First-principles data

Within PBEsol, Sc2Si2Se7 [C2/m] is found to have a cell volume per atom of 25.3 Å3/atom. SnTaBa2O6 [Fm-3m] was studied in r2SCAN+D3(BJ)-ATM, where its cell volume per atom equals 14.9 Å3/atom. Within PET-OMAD-S (machine-learned potential), Cu2LaSi2 [Fmmm] is found to have a cell volume per atom of 16.5 Å3/atom. Within BEEF-vdW, ordered MoSe1.25Te0.75 [P3m1] is found to have a cell volume per atom of 23.8 Å3/atom. B3PAsSb [P3m1] (-1.6% uniaxial strain along [0001]) was studied in MACE-MPA-0 (machine-learned potential), where its cell volume per atom equals 14.6 Å3/atom. Sr2ScO4 [I4/mmm] was studied in LAK, where its cell volume per atom equals 15.4 Å3/atom. AuAg3Sr4P2Sb2 [Imm2] was studied in HSE06, where its cell volume per atom equals 26.1 Å3/atom. Experimentally, unstrained HfN (Fm-3m) has a volume of 11.53 Å³/atom (diffraction). Within r2SCAN, rock salt HfN [Fm-3m] (uniaxial [111] strain of -0.8%) is found to have a cell volume per atom of 11.6 Å3/atom.